Calculated properties

With r2SCAN, we obtain for Al₆Ga₂Cu (#71) (remark: metallic, and in good metals electrons carry most of the heat) a B/G ratio of 3.14, a longitudinal acoustic velocity of 5.52 km/s, a shear sound velocity of 2.61 km/s, a vm of 2.93 km/s, a ΘD of 336 K and a minimal lattice thermal conductivity (k_min) of 0.88 W/m·K.

With r2SCAN, we obtain for β-Ge₃N₄ a B/G ratio of 2.26, a longitudinal acoustic velocity of 7.74 km/s, a shear sound velocity of 4.08 km/s, a vm of 4.57 km/s, a ΘD of 588 K and a minimal lattice thermal conductivity (k_min) of 1.7 W/m·K.

With r²SCAN+rVV10, we obtain for BS₂ (#14) a B/G ratio of 1.63, a longitudinal acoustic velocity of 3.97 km/s, a shear sound velocity of 2.31 km/s, a vm of 2.56 km/s, a ΘD of 279 K and a minimal lattice thermal conductivity (k_min) of 0.64 W/m·K.

With r2SCAN, we obtain for Ba2AgZnSn2 (P-6m2) (remark: metallic, and in good metals electrons carry most of the heat) a B/G ratio of 1.71, a longitudinal acoustic velocity of 3.47 km/s, a shear sound velocity of 1.99 km/s, a vm of 2.21 km/s, a ΘD of 206 K and a minimal lattice thermal conductivity (k_min) of 0.41 W/m·K.

Calculations on W₃Nb₂Ta₃ (#71) with r2SCAN (remark: metallic, and in good metals electrons carry most of the heat) yield a B/G ratio of 3.66, a longitudinal acoustic velocity of 4.51 km/s, a shear sound velocity of 2.02 km/s, a vm of 2.28 km/s, a ΘD of 263 K and a minimal lattice thermal conductivity (k_min) of 0.72 W/m·K.

With r2SCAN, we obtain for CrZr₁₀Sb₅ (#97) (remark: metallic, and in good metals electrons carry most of the heat) a B/G ratio of 2.00, a longitudinal acoustic velocity of 5.06 km/s, a shear sound velocity of 2.77 km/s, a vm of 3.09 km/s, a ΘD of 329 K and a minimal lattice thermal conductivity (k_min) of 0.75 W/m·K.

With r2SCAN, we obtain for NiRh5Pt4 (P4/mmm) (remark: metallic, and in good metals electrons carry most of the heat) a B/G ratio of 2.26, a longitudinal acoustic velocity of 5.06 km/s, a shear sound velocity of 2.67 km/s, a vm of 2.98 km/s, a ΘD of 367 K and a minimal lattice thermal conductivity (k_min) of 0.99 W/m·K.

With r2SCAN, we obtain for Y12Ni6Ag (Im-3) (remark: metallic, and in good metals electrons carry most of the heat) a B/G ratio of 2.58, a longitudinal acoustic velocity of 3.89 km/s, a shear sound velocity of 1.97 km/s, a vm of 2.21 km/s, a ΘD of 228 K and a minimal lattice thermal conductivity (k_min) of 0.52 W/m·K.

Calculations on CaNiGa3Ge (I4mm) with r2SCAN (remark: metallic, and in good metals electrons carry most of the heat) yield a B/G ratio of 1.80, a longitudinal acoustic velocity of 4.76 km/s, a shear sound velocity of 2.69 km/s, a vm of 2.99 km/s, a ΘD of 343 K and a minimal lattice thermal conductivity (k_min) of 0.84 W/m·K.

With r²SCAN+rVV10, we obtain for C₁₆H₂₀Cl₂CuN₄O₁₀ (#2) a B/G ratio of 1.94, a longitudinal acoustic velocity of 3.95 km/s, a shear sound velocity of 2.18 km/s, a vm of 2.43 km/s, a ΘD of 344 K and a minimal lattice thermal conductivity (k_min) of 1.0 W/m·K.

Calculations on Na₂S (#194) with r2SCAN yield a B/G ratio of 2.84, a longitudinal acoustic velocity of 4.64 km/s, a shear sound velocity of 2.27 km/s, a vm of 2.55 km/s, a ΘD of 280 K and a minimal lattice thermal conductivity (k_min) of 0.69 W/m·K.

With r2SCAN, we obtain for TiBe₂Ca₃Si₂As₆O₂₀ (#165) a B/G ratio of 1.68, a longitudinal acoustic velocity of 5.69 km/s, a shear sound velocity of 3.28 km/s, a vm of 3.64 km/s, a ΘD of 455 K and a minimal lattice thermal conductivity (k_min) of 1.2 W/m·K.

With r2SCAN, we obtain for InNbTi₆ (#200) (remark: metallic, and in good metals electrons carry most of the heat) a B/G ratio of 2.89, a longitudinal acoustic velocity of 5.37 km/s, a shear sound velocity of 2.61 km/s, a vm of 2.94 km/s, a ΘD of 334 K and a minimal lattice thermal conductivity (k_min) of 0.86 W/m·K.

With r2SCAN, we obtain for Zr3Rh2PdZnAl2 (Amm2) (remark: metallic, and in good metals electrons carry most of the heat) a B/G ratio of 2.93, a longitudinal acoustic velocity of 5.41 km/s, a shear sound velocity of 2.62 km/s, a vm of 2.94 km/s, a ΘD of 340 K and a minimal lattice thermal conductivity (k_min) of 0.89 W/m·K.

Calculations on Ti₂Te₃ (#148) with r²SCAN+rVV10 (remark: metallic, and in good metals electrons carry most of the heat) yield a B/G ratio of 1.29, a longitudinal acoustic velocity of 4.10 km/s, a shear sound velocity of 2.53 km/s, a vm of 2.79 km/s, a ΘD of 284 K and a minimal lattice thermal conductivity (k_min) of 0.59 W/m·K.

Calculations on m-ZrLi₂O₃ with r2SCAN yield a B/G ratio of 1.87, a longitudinal acoustic velocity of 6.72 km/s, a shear sound velocity of 3.75 km/s, a vm of 4.18 km/s, a ΘD of 575 K and a minimal lattice thermal conductivity (k_min) of 1.7 W/m·K.

With r2SCAN, we obtain for TiAu4Zn5 (P4/mmm) (remark: metallic, and in good metals electrons carry most of the heat) a B/G ratio of 4.01, a longitudinal acoustic velocity of 3.76 km/s, a shear sound velocity of 1.63 km/s, a vm of 1.84 km/s, a ΘD of 219 K and a minimal lattice thermal conductivity (k_min) of 0.62 W/m·K.

Calculations on CuAu-ordered CuInTe2 (P-4m2) with r²SCAN+rVV10 yield a B/G ratio of 2.45, a longitudinal acoustic velocity of 3.66 km/s, a shear sound velocity of 1.88 km/s, a vm of 2.11 km/s, a ΘD of 202 K and a minimal lattice thermal conductivity (k_min) of 0.43 W/m·K. As measured, CuInTe2 (I-42d) has a longitudinal speed of sound of 3.52 km/s (at room temperature, by ultrasonic pulse-echo, on a polycrystal), a transverse speed of sound of 1.853 km/s (polycrystal, 295 K, ultrasonic pulse-echo), a mean speed of sound of 2.072 km/s (polycrystal, 295 K, Debye average of ultrasonic pulse-echo speeds) and a Debye temperature of 195.1 K (T to 0 K limit).

With r2SCAN, we obtain for Al₃Pt₄Y₂Ge (#115) (remark: metallic, and in good metals electrons carry most of the heat) a B/G ratio of 3.03, a longitudinal acoustic velocity of 4.51 km/s, a shear sound velocity of 2.16 km/s, a vm of 2.43 km/s, a ΘD of 275 K and a minimal lattice thermal conductivity (k_min) of 0.71 W/m·K.

Calculations on (NH4)2SnCl6 (Fm-3m) with r²SCAN+rVV10 yield a B/G ratio of 1.91, a longitudinal acoustic velocity of 3.84 km/s, a shear sound velocity of 2.13 km/s, a vm of 2.38 km/s, a ΘD of 291 K and a minimal lattice thermal conductivity (k_min) of 0.76 W/m·K.

Calculations on Sn₄SbAs₅ (#139) with r2SCAN (remark: metallic, and in good metals electrons carry most of the heat) yield a B/G ratio of 1.77, a longitudinal acoustic velocity of 4.33 km/s, a shear sound velocity of 2.46 km/s, a vm of 2.73 km/s, a ΘD of 282 K and a minimal lattice thermal conductivity (k_min) of 0.62 W/m·K.

With r²SCAN+rVV10, we obtain for Ba2Mg2Sb3 (C2/m) a B/G ratio of 1.54, a longitudinal acoustic velocity of 3.84 km/s, a shear sound velocity of 2.27 km/s, a vm of 2.51 km/s, a ΘD of 231 K and a minimal lattice thermal conductivity (k_min) of 0.44 W/m·K.

With r2SCAN, we obtain for Ni₄HfCaSi₄ (#123) (remark: metallic, and in good metals electrons carry most of the heat) a B/G ratio of 2.06, a longitudinal acoustic velocity of 6.00 km/s, a shear sound velocity of 3.26 km/s, a vm of 3.63 km/s, a ΘD of 447 K and a minimal lattice thermal conductivity (k_min) of 1.2 W/m·K.

With r2SCAN, we obtain for SnCrZnS₄ (#74) (remark: metallic, and in good metals electrons carry most of the heat) a B/G ratio of 2.36, a longitudinal acoustic velocity of 5.25 km/s, a shear sound velocity of 2.73 km/s, a vm of 3.06 km/s, a ΘD of 335 K and a minimal lattice thermal conductivity (k_min) of 0.81 W/m·K.

Calculations on PtMg₂LaSi (#107) with r2SCAN (remark: metallic, and in good metals electrons carry most of the heat) yield a B/G ratio of 2.15, a longitudinal acoustic velocity of 4.50 km/s, a shear sound velocity of 2.41 km/s, a vm of 2.70 km/s, a ΘD of 288 K and a minimal lattice thermal conductivity (k_min) of 0.67 W/m·K.

With r2SCAN, we obtain for In₂Ag₉Mg (#123) (remark: metallic, and in good metals electrons carry most of the heat) a B/G ratio of 3.69, a longitudinal acoustic velocity of 3.64 km/s, a shear sound velocity of 1.62 km/s, a vm of 1.83 km/s, a ΘD of 208 K and a minimal lattice thermal conductivity (k_min) of 0.56 W/m·K.

Calculations on RbMgCO₃F (#189) with r2SCAN yield a B/G ratio of 2.26, a longitudinal acoustic velocity of 5.75 km/s, a shear sound velocity of 3.04 km/s, a vm of 3.39 km/s, a ΘD of 428 K and a minimal lattice thermal conductivity (k_min) of 1.2 W/m·K.

Calculations on SrPd4Sb12 (Im-3) with r²SCAN+rVV10 (remark: metallic, and in good metals electrons carry most of the heat) yield a B/G ratio of 3.43, a longitudinal acoustic velocity of 3.83 km/s, a shear sound velocity of 1.76 km/s, a vm of 1.98 km/s, a ΘD of 200 K and a minimal lattice thermal conductivity (k_min) of 0.47 W/m·K.

With r2SCAN, we obtain for Pd₄Zr₃ (#148) (remark: metallic, and in good metals electrons carry most of the heat) a B/G ratio of 4.93, a longitudinal acoustic velocity of 4.65 km/s, a shear sound velocity of 1.86 km/s, a vm of 2.10 km/s, a ΘD of 239 K and a minimal lattice thermal conductivity (k_min) of 0.68 W/m·K.

With r2SCAN, we obtain for SnPt₆Y₂ (#12) (remark: metallic, and in good metals electrons carry most of the heat) a B/G ratio of 3.35, a longitudinal acoustic velocity of 3.98 km/s, a shear sound velocity of 1.84 km/s, a vm of 2.07 km/s, a ΘD of 232 K and a minimal lattice thermal conductivity (k_min) of 0.60 W/m·K.

Calculations on Heusler SnCrRu₂ with r2SCAN yield a B/G ratio of 1.72, a longitudinal acoustic velocity of 6.12 km/s, a shear sound velocity of 3.51 km/s, a vm of 3.90 km/s, a ΘD of 472 K and a minimal lattice thermal conductivity (k_min) of 1.2 W/m·K.

With r2SCAN, we obtain for La₄P₃O₄ (#38) (remark: metallic, and in good metals electrons carry most of the heat) a B/G ratio of 1.91, a longitudinal acoustic velocity of 4.84 km/s, a shear sound velocity of 2.69 km/s, a vm of 3.00 km/s, a ΘD of 325 K and a minimal lattice thermal conductivity (k_min) of 0.76 W/m·K.